* CuEr2RbS4 in Cmcm: DFT-r2SCAN cell volume per atom 22.8 Å^3/atom
* SnZn2SiN4 in Pmn21: DFT-HSE06 cell volume per atom 11.7 Å^3/atom
* Ta7BiO19 in P-6c2: r2SCAN+rVV10 cell volume per atom 12.4 Å^3/atom [experimental value: volume 12.43 Å³/atom (diffraction)]
* NiAs-type IrSb: r2SCAN+rVV10 cell volume per atom 19.4 Å^3/atom
* Rh2ErB2C in I4/mmm: DFT-PBEsol cell volume per atom 11.9 Å^3/atom
* La2Cu15Al2 in R-3m: DFT-r2SCAN cell volume per atom 14.4 Å^3/atom
* Kurrol's salt (sodium metaphosphate) in P21/c: DFT-r2SCAN cell volume per atom 12.9 Å^3/atom [experimental value: volume 13.00 Å³/atom (diffraction)]
* SnMg2Se4 in Pnma: DFT-HSE06 cell volume per atom 25.3 Å^3/atom
* ZnAu2Na6 in C2/m: DFT-r2SCAN cell volume per atom 26.8 Å^3/atom
* SrMg3GeN4 in Cm: DFT-r2SCAN cell volume per atom 13.1 Å^3/atom
* I-copper tungsten sulfide in I-42m: r2SCAN+D4 cell volume per atom 21.2 Å^3/atom
* Mn5C2 in C2/c: r2SCAN+rVV10 cell volume per atom 10.2 Å^3/atom [experimental value: volume 9.66 Å³/atom (298 K, diffraction)]
* Au2Pd5 in C2/m: DFT-r2SCAN cell volume per atom 15.7 Å^3/atom
* CoFeZr4 in I422: DFT-r2SCAN cell volume per atom 18.7 Å^3/atom
* HgKAs in P63/mmc: r2SCAN+rVV10 cell volume per atom 29.0 Å^3/atom [experimental value: volume 29.24 Å³/atom (diffraction)]
* SrAg2GeS4 in I-42m: DFT-HSE06 cell volume per atom 22.8 Å^3/atom